Computed values

Nb2O5 in Pbam, W substituting for Nb, 1 in 8 / r²SCAN / cell length a: 5.563 Å / cell parameter along the b axis: 12.23 Å / lattice parameter c: 3.556 Å / mean dopant–neighbour distance over the 5 closest atoms: 1.869 Å / change in cell volume per atom: 0.457 %
HfGeSi in F222 / GGA-PBEsol / cell length a: 5.079 Å / mass per unit volume: 9.393 g/cm^3 / average nearest-neighbor distance: 2.660 Å / mean interatomic distance between hafnium and its 10 nearest neighbouring atoms: 2.825 Å
Na<sub>3</sub>LiI<sub>4</sub> in No. 215 / GGA-PBE / cell length a: 6.977 Å
TiHfCN in No. 160 / r²SCAN / cell length a: 3.144 Å / lattice parameter c: 15.36 Å
Ti<sub>2</sub>NbTa<sub>2</sub>C<sub>5</sub> in No. 160 / r²SCAN / cell length a: 3.128 Å / lattice parameter c: 38.24 Å
LiZnP in No. 216 / LDA / cell length a: 5.594 Å / mass per unit volume: 3.918 g/cm^3 / average nearest-neighbor distance: 2.422 Å / mean interatomic distance between phosphorus and its 8 nearest neighbouring atoms: 2.422 Å; vs observed: a = 5.779 Å (experimental value quoted from Pearson's Handbook)
theta-Al<sub>2</sub>O<sub>3</sub>, Hg<sub>Al</sub> defect (6-fold site), substituted fraction x = 1/12 / GGA-PBE / cell length a: 12.05 Å / cell parameter along the b axis: 3.014 Å / lattice parameter c: 5.758 Å / mean dopant–neighbour distance over the 6 closest atoms: 2.261 Å / change in cell volume per atom: 5.098 %
PtHg<sub>4</sub> in No. 229 / GGA-PBEsol / cell length a: 6.245 Å; vs observed: a = 6.186 Å (diffraction)
BN in No. 187, Si<sub>N</sub> defect (site 2 of 2), substituted fraction x = 1/18 / rev-vdW-DF2 / cell length a: 2.525 Å / lattice parameter c: 7.404 Å / mean dopant–neighbour distance over the 3 closest atoms: 1.932 Å / change in cell volume per atom: 15.53 %
SiO2 in Ima2, N substituting for O (site 3 of 3), 6.25% N / GGA-PBEsol / cell length a: 9.957 Å / cell parameter along the b axis: 8.567 Å / lattice parameter c: 5.115 Å / mean dopant–neighbour distance over the 2 closest atoms: 1.698 Å / change in cell volume per atom: 0.710 %
orthorhombic PbO / PBE+D3(BJ) / cell length a: 5.882 Å / cell parameter along the b axis: 5.544 Å / lattice parameter c: 4.791 Å / mass per unit volume: 9.491 g/cm^3 / average nearest-neighbor distance: 2.259 Å / average interlayer distance d: 5.882 Å; vs observed: a = 5.891, b = 5.489, c = 4.775 Å (diffraction, on the paper's own axes), density 9.642 g/cm³ (massicot, X-ray density)
PtPd<sub>3</sub>Ge<sub>2</sub>Si<sub>2</sub> in No. 6 / LDA / cell length a: 5.586 Å / cell parameter along the b axis: 3.554 Å / lattice parameter c: 6.060 Å / interaxial angle β in the conventional cell: 90.21 deg
β-Ag<sub>2</sub>Te in No. 14 / GGA-PBEsol / cell length a: 7.832 Å / cell parameter along the b axis: 4.405 Å / lattice parameter c: 8.984 Å / mass per unit volume: 8.710 g/cm^3 / average nearest-neighbor distance: 2.823 Å / interaxial angle β in the conventional cell: 122.4 deg; vs observed: a = 8.162, b = 4.467, c = 8.973 Å (monoclinic beta phase, P21/c setting, on the paper's own axes), density 8.32 g/cm³
α-CsSnI<sub>3</sub> in No. 221 / GGA-PBE / cell length a: 6.282 Å / mass per unit volume: 4.236 g/cm^3 / average nearest-neighbor distance: 3.401 Å / mean interatomic distance between cesium and its 12 nearest neighbouring atoms: 4.442 Å; vs observed: a = 6.219 Å (α, cubic perovskite, high-temperature phase, stable above 426 K)
InBP<sub>2</sub> in No. 156, Cd<sub>In</sub> defect, substituted fraction x = 1/9 / r²SCAN / cell length a: 3.612 Å / lattice parameter c: 6.347 Å / mean dopant–neighbour distance over the 4 closest atoms: 2.460 Å / change in cell volume per atom: -1.125 %
alpha-CuInSe<sub>2</sub>, Sn<sub>In</sub> defect, 12.5% Sn doping / GGA-PBE / cell length a: 5.886 Å / lattice parameter c: 11.84 Å / mean dopant–neighbour distance over the 4 closest atoms: 2.753 Å / change in cell volume per atom: 0.836 %